Computed values

| crystal | symmetry | method | remark | result | lab value |
|---|---|---|---|---|---|
| Ti2Si2O7 | C2/m | PBE0 | - | largest atomic moment 0.71 μB; magnetisation 0.00 T; lead of parallel spins over the best other order -6 meV per magnetic atom | - |
| Sn2MoO6 | P42/mnm, no. 136 | HSE06 hybrid DFT | - | largest atomic moment 1.09 μB; magnetisation 0.00 T; lead of parallel spins over the best other order -10 meV per magnetic atom | - |
| GdNi2Al3 | P6/mmm, no. 191 | r2SCAN meta-GGA | the magnetic order is undecided | largest atomic moment 7.15 μB; magnetisation 0.30 T; size of the spin polarisation at Fermi level 21 %; lead of parallel spins over the best other order -9 meV per magnetic atom | - |
| CuNb4Te2Se6 | C2/m, no. 12 | r2SCAN meta-GGA | - | largest atomic moment 0.25 μB; magnetisation 0.00 T; size of the spin polarisation at Fermi level 0.00 %; lead of parallel spins over the best other order -7 meV per magnetic atom | - |
| Mg8Cd16Zn7CoSe32 | I-4 | r²SCAN+rVV10 | the magnetic order is undecided | largest atomic moment 2.40 μB; magnetisation 0.02 T; lead of parallel spins over the best other order 0.0 meV per magnetic atom | - |
| Ni4Rh3 | I4/mmm, no. 139 | r2SCAN meta-GGA | - | largest atomic moment 0.96 μB; magnetisation 0.82 T; size of the spin polarisation at Fermi level 48 %; lead of parallel spins over the best other order 4 meV per magnetic atom | - |
| Pr2Al2Ge | Immm, no. 71 | r2SCAN meta-GGA | 4f moments left out | largest atomic moment 0.12 μB; magnetisation 0.07 T; size of the spin polarisation at Fermi level 15 %; lead of parallel spins over the best other order 5 meV per magnetic atom | - |
| Ce6TaO12 | R-3, no. 148 | r2SCAN meta-GGA | the magnetic order is undecided | largest atomic moment 0.78 μB; magnetisation 0.20 T; size of the spin polarisation at Fermi level 100 %; lead of parallel spins over the best other order 2 meV per magnetic atom | - |
| LiEu2Al | P4/mmm, no. 123 | r²SCAN+rVV10 | - | largest atomic moment 6.95 μB; magnetisation 0.00 T; size of the spin polarisation at Fermi level 0.00 %; lead of parallel spins over the best other order -61 meV per magnetic atom | - |
| kagome-staircase nickel orthovanadate | - | HSE06 hybrid DFT | the magnetic order is undecided | largest atomic moment 1.70 μB; magnetisation 0.17 T; lead of parallel spins over the best other order 0.0 meV per magnetic atom | ordered moment = 2.28 μB (single crystal, for Ni, 0.1 K, single-crystal neutron diffraction) |
| La4Os6O19 | I23, no. 197 | r2SCAN meta-GGA | - | largest atomic moment 0.63 μB; magnetisation 0.06 T; size of the spin polarisation at Fermi level 94 %; lead of parallel spins over the best other order -29 meV per magnetic atom | - |
| MnPdO4 | P21/c, no. 14 | r2SCAN meta-GGA | - | largest atomic moment 2.42 μB; magnetisation 0.00 T; lead of parallel spins over the best other order -18 meV per magnetic atom | - |